Computed values

With LAK, we obtain for hexagonal indium mononitride (+1.5% biaxial strain in the (0001) plane, other dimensions held) an energy relative to the unstrained cell of 6.555 meV/atom and a mean in-plane stress, positive in tension of 4.407 GPa.

With SCAN, we obtain for ThCr2Si2-type YIr2Si2 a volume of 16 Å³/atom. Experimentally, YIr2Si2 (P4/nmm) has a volume of 16.12 Å³/atom (293 K, diffraction).

Calculations on scandium orthoaluminate (ScAlO3) in R32 (+1.2% uniaxial strain along [0001]) with optB88-vdW (remark: doubtful) yield a hole mass (harmonic mean over directions) of 1.808 m_e.

Calculations on Hf1 O6 Sn1 Sr2 in P4/mmm with HSE06@PBE yield a theoretical band gap of 4.5 eV.